DFT results

We ran GGA-PBEsol on O4PtSr3 [I4/mmm] and found that its elastic constant C33 is 141.7 GPa, its elastic constant C44 is 8.28 GPa and its Poisson's ratio from the Hill-averaged bulk and shear moduli is 0.332.
When Ag3Bi2K3 [R-3m] is calculated with GGA-PBEsol, the elastic constant C33 is 37.55 GPa, the elastic constant C44 is 10.97 GPa, the Poisson's ratio from the Hill-averaged bulk and shear moduli is 0.279, the polycrystalline P-wave velocity is 2.449 km s⁻¹, the transverse sound velocity vt of the polycrystalline aggregate is 1.357 km s⁻¹ and the elastic Debye temperature θD is 143.5 K.
We ran HSE on CaCdO2 [P3_121] and found that its elastic constant C33 is 130.4 GPa, its elastic constant C44 is 19.60 GPa, its Poisson's ratio from the Hill-averaged bulk and shear moduli is 0.377, its polycrystalline P-wave velocity is 5.188 km s⁻¹, its transverse sound velocity vt of the polycrystalline aggregate is 2.304 km s⁻¹ and its elastic Debye temperature θD is 305.7 K.
We ran GGA-PBEsol on CuGe2InO6 [R3] and found that its elastic constant C33 is 232.2 GPa, its elastic constant C44 is 74.82 GPa, its Poisson's ratio from the Hill-averaged bulk and shear moduli is 0.281, its polycrystalline P-wave velocity is 6.444 km s⁻¹, its transverse sound velocity vt of the polycrystalline aggregate is 3.556 km s⁻¹ and its elastic Debye temperature θD is 544.1 K.
We ran rVV10 on NbPt2S5Se [P3m1] and found that its elastic constant C33 is 38.69 GPa, its elastic constant C44 is 19.11 GPa and its Poisson's ratio from the Hill-averaged bulk and shear moduli is 0.244.
When AuLa2O2 [I4/mmm] is calculated with GGA-PBEsol, the elastic constant C33 is 104.1 GPa, the elastic constant C44 is 7.09 GPa, the Drude ħω_p (rms average over x, y and z) is 3.227 eV, the Drude ħω_p (ab-plane component) is 3.908 eV, the Drude ħω_p (c-axis component) is 0.835 eV and the direction-averaged resistivity scaling figure of merit (ρ0λ) is 24.11 10⁻¹⁶ Ω m².
We ran GGA-PBEsol on YCuP2 [I-4m2] and found that its elastic constant C33 is 173.4 GPa, its elastic constant C44 is 80.26 GPa, its Poisson's ratio from the Hill-averaged bulk and shear moduli is 0.244, its polycrystalline P-wave velocity is 6.205 km s⁻¹, its transverse sound velocity vt of the polycrystalline aggregate is 3.612 km s⁻¹ and its elastic Debye temperature θD is 463.7 K.
We ran HSE on NbPt2Zn [P4/mmm] and found that its elastic constant C33 is 289.7 GPa, its elastic constant C44 is 123.9 GPa, its Poisson's ratio from the Hill-averaged bulk and shear moduli is 0.294, its polycrystalline P-wave velocity is 4.818 km s⁻¹, its transverse sound velocity vt of the polycrystalline aggregate is 2.604 km s⁻¹ and its elastic Debye temperature θD is 349.9 K.
We ran GGA-PBEsol on Ag2Ga2HfIr2Ti [P-4m2] and found that its elastic constant C33 is 195.8 GPa, its elastic constant C44 is 60.91 GPa, its Poisson's ratio from the Hill-averaged bulk and shear moduli is 0.428, its polycrystalline P-wave velocity is 4.136 km s⁻¹, its transverse sound velocity vt of the polycrystalline aggregate is 1.471 km s⁻¹ and its elastic Debye temperature θD is 199.0 K.
We ran GGA-PBEsol on Lu3S2Te [P-3m1] and found that its elastic constant C33 is 135.7 GPa, its elastic constant C44 is 71.17 GPa, its Drude ħω_p (rms average over x, y and z) is 4.265 eV, its Drude ħω_p (ab-plane component) is 4.605 eV, its Drude ħω_p (c-axis component) is 3.487 eV and its direction-averaged resistivity scaling figure of merit (ρ0λ) is 15.76 10⁻¹⁶ Ω m².
We ran GGA-PBEsol on AgCu2I4 [I-4] and found that its elastic constant C33 is 30.91 GPa, its elastic constant C44 is 12.88 GPa, its Poisson's ratio from the Hill-averaged bulk and shear moduli is 0.316, its polycrystalline P-wave velocity is 2.401 km s⁻¹, its transverse sound velocity vt of the polycrystalline aggregate is 1.245 km s⁻¹ and its elastic Debye temperature θD is 132.7 K.
When Ta4C2SiGe [P-6m2] is calculated with GGA-PBEsol, the elastic constant C33 is 337.4 GPa, the elastic constant C44 is 204.9 GPa, the Poisson's ratio from the Hill-averaged bulk and shear moduli is 0.285, the polycrystalline P-wave velocity is 5.488 km s⁻¹, the transverse sound velocity vt of the polycrystalline aggregate is 3.011 km s⁻¹ and the elastic Debye temperature θD is 417.4 K.
We ran r²SCAN on Ba2TlNbO6 [I4/m] and found that its elastic constant C33 is 226.0 GPa, its elastic constant C44 is 25.83 GPa, its Poisson's ratio from the Hill-averaged bulk and shear moduli is 0.361, its polycrystalline P-wave velocity is 5.161 km s⁻¹, its transverse sound velocity vt of the polycrystalline aggregate is 2.408 km s⁻¹ and its elastic Debye temperature θD is 327.7 K.
We ran GGA-PBEsol on Co2GeZn2 [P-3m1] and found that its elastic constant C33 is 276.5 GPa, its elastic constant C44 is 49.95 GPa, its Drude ħω_p (rms average over x, y and z) is 4.435 eV, its Drude ħω_p (ab-plane component) is 4.968 eV, its Drude ħω_p (c-axis component) is 3.108 eV and its direction-averaged resistivity scaling figure of merit (ρ0λ) is 12.05 10⁻¹⁶ Ω m².
When AlMo3Zr2 [R-3m] is calculated with GGA-PBEsol, the elastic constant C33 is 293.4 GPa, the elastic constant C44 is 57.83 GPa, the Drude ħω_p (rms average over x, y and z) is 5.003 eV, the Drude ħω_p (ab-plane component) is 5.529 eV, the Drude ħω_p (c-axis component) is 3.736 eV and the resistivity–mean free path product in the basal plane is 7.949 10⁻¹⁶ Ω m².
When Al2BGa2Sb5 [R3m] is calculated with GGA-PBEsol, the elastic constant C33 is 122.6 GPa, the elastic constant C44 is 29.00 GPa, the Poisson's ratio from the Hill-averaged bulk and shear moduli is 0.265, the estimated Vickers hardness (empirical correlation) is 4.858 GPa, the polycrystalline P-wave velocity is 4.457 km s⁻¹ and the transverse sound velocity vt of the polycrystalline aggregate is 2.520 km s⁻¹.
When HfZr3Au2 [P4mm] is calculated with GGA-PBEsol, the elastic constant C33 is 167.1 GPa, the elastic constant C44 is 73.61 GPa, the Poisson's ratio from the Hill-averaged bulk and shear moduli is 0.336, the polycrystalline P-wave velocity is 4.186 km s⁻¹, the transverse sound velocity vt of the polycrystalline aggregate is 2.079 km s⁻¹ and the elastic Debye temperature θD is 254.4 K.
When CaMgS2O8 [P-3m1] is calculated with GGA-PBEsol, the elastic constant C33 is 104.8 GPa, the elastic constant C44 is 39.75 GPa, the Poisson's ratio from the Hill-averaged bulk and shear moduli is 0.288, the polycrystalline P-wave velocity is 6.774 km s⁻¹, the transverse sound velocity vt of the polycrystalline aggregate is 3.694 km s⁻¹ and the elastic Debye temperature θD is 531.2 K.
We ran HSE on BCoLuN [P4/nmm] and found that its elastic constant C33 is 392.6 GPa, its elastic constant C44 is 129.6 GPa, its Poisson's ratio from the Hill-averaged bulk and shear moduli is 0.261, its polycrystalline P-wave velocity is 6.214 km s⁻¹, its transverse sound velocity vt of the polycrystalline aggregate is 3.536 km s⁻¹ and its elastic Debye temperature θD is 532.1 K.
We ran GGA-PBEsol on AuK4P2Rb [R-3m] and found that its elastic constant C33 is 49.72 GPa, its elastic constant C44 is 4.21 GPa, its Poisson's ratio from the Hill-averaged bulk and shear moduli is 0.329, its polycrystalline P-wave velocity is 3.071 km s⁻¹, its transverse sound velocity vt of the polycrystalline aggregate is 1.551 km s⁻¹ and its elastic Debye temperature θD is 166.8 K.
When Au3PY [P4mm] is calculated with GGA-PBEsol, the elastic constant C33 is 146.6 GPa, the elastic constant C44 is 21.69 GPa, the Drude ħω_p (rms average over x, y and z) is 4.481 eV, the Drude ħω_p (ab-plane component) is 4.241 eV, the Drude ħω_p (c-axis component) is 4.927 eV and the direction-averaged resistivity scaling figure of merit (ρ0λ) is 18.09 10⁻¹⁶ Ω m².
When OSr [P6_3/mmc] is calculated with GGA-PBEsol, the elastic constant C33 is 234.4 GPa, the elastic constant C44 is 38.67 GPa, the Poisson's ratio from the Hill-averaged bulk and shear moduli is 0.272, the polycrystalline P-wave velocity is 5.477 km s⁻¹, the transverse sound velocity vt of the polycrystalline aggregate is 3.066 km s⁻¹ and the elastic Debye temperature θD is 397.9 K. Experiment gives OSr (Fm-3m) a Poisson's ratio of 0.235 (isotropic average of measured elastic constants) and a longitudinal speed of sound of 5.674 km/s (300 K, Hill average of single-crystal elastic constants). Experiment gives OSr (rock salt, Fm-3m) a transverse speed of sound of 3.423 km/s (single crystal, 298 K, Hill average from single-crystal constants, ultrasonic pulse) and a Debye temperature of 437.8 K (298 K, from elastic constants, Hill average of single-crystal elastic constants, ultrasonic pulse).
When Se6Sn2Zr [P-3m1] is calculated with rVV10, the elastic constant C33 is 36.01 GPa, the elastic constant C44 is 8.61 GPa and the Poisson's ratio from the Hill-averaged bulk and shear moduli is 0.276.
We ran GGA-PBEsol on AlAu6Pd [I4/mmm] and found that its elastic constant C33 is 201.3 GPa, its elastic constant C44 is 43.37 GPa, its Poisson's ratio from the Hill-averaged bulk and shear moduli is 0.402, its polycrystalline P-wave velocity is 3.638 km s⁻¹, its transverse sound velocity vt of the polycrystalline aggregate is 1.471 km s⁻¹ and its elastic Debye temperature θD is 195.5 K.